DFT results

| formula | symmetry | method | result | observed |
|---|---|---|---|---|
| K3ReO2(CN)4 | P-1, triclinic | r2SCAN meta-GGA | electron mass (at 6° from c) 6.7 m_e; electron mass (at 10° from [1−10]) 14 m_e; electron mass (at 22° from [111]) 26 m_e | - |
| fcc strontium | - | r2SCAN meta-GGA | volume 57.2 Å³/atom | volume = 56.32 Å³/atom (diffraction) |
| GdPt4In | F-43m, cubic | r2SCAN meta-GGA | interband ε2 (0.5 eV) 73; interband ε2 (0.75 eV) 39; interband ε2 (1 eV) 27; interband ε2 (1.25 eV) 30; interband ε2 (1.5 eV) 27; interband ε2 (2 eV) 28 | - |
| BaMn2Ga9 | P6/mmm, hexagonal | r2SCAN meta-GGA | field gradient Vzz (Ba) 0.79 ×10²¹ V/m²; field gradient's asymmetry (Ba) 0.00; quadrupole coupling size (Ba) 4.50 MHz; highest NQR line (Ba) 2.25 MHz; field gradient Vzz (Mn) 3.51 ×10²¹ V/m²; field gradient's asymmetry (Mn) 0.00 | - |
| Na2SnTeO6 | P-31c, trigonal | r2SCAN meta-GGA | energy above hull 33 meV/atom; cohesive energy 4.12 eV/atom; density 4.88 g/cm³; formation energy with spin-orbit coupling -1.640 eV/atom | - |
| CaScPt2Ga4 | Amm2, orthorhombic | r2SCAN meta-GGA | interband ε2 (0.5 eV) 56; interband ε2 (0.75 eV) 30; interband ε2 (1 eV) 26; interband ε2 (1.25 eV) 18; interband ε2 (1.5 eV) 21; interband ε2 (2 eV) 19 | - |
| Ca2MgSn | P4/mmm, tetragonal | r2SCAN meta-GGA | mean Bader charge (Ca) 1.26 e; mean Bader charge (Mg) -0.27 e; mean Bader charge (Sn) -2.25 e | - |
| Sc2ZrC2 | R-3m, rhombohedral | r2SCAN meta-GGA | nearest neighbours (Sc–C) 2.24 Å; nearest neighbours (Zr–C) 2.38 Å | - |
| Er5Sb3 | Pnma | r2SCAN+rVV10 | mean Bader basin volume (Er) 19.5 Å³; mean Bader basin volume (Sb) 38.3 Å³ | - |
| Y2MnPt3Al4 | P-4m2, tetragonal | r2SCAN meta-GGA | sizes of spin moments (with spin-orbit coupling, Mn) 3.66 μB | - |
| C18H14CuN8O8S2 | P-1, triclinic | r2SCAN+rVV10 | hole mass (at 3° from b) 4.2 m_e; hole mass (at 13° from a) 13 m_e | - |
| Nd2Co15Ga2 | R-3m, rhombohedral | r2SCAN meta-GGA | energy of formation -0.04 eV/atom | - |